rock-salt indium arsenide / GFN1-xTB (tight binding) / volume 20 Å^3/atom; vs measured: InAs (F-43m): volume 27.79 Å³/atom (diffraction)
rhombohedral Co2PtCu4 [R3m, no. 160] / MACE-MPA-0 (machine-learned potential) / Hill shear modulus 62.84 GPa / E_Hill 165.9 GPa / elastic stiffness constant C11 278.8 GPa / elastic stiffness constant C12 119.0 GPa / elastic stiffness constant C13 84.50 GPa / elastic stiffness constant C33 258.2 GPa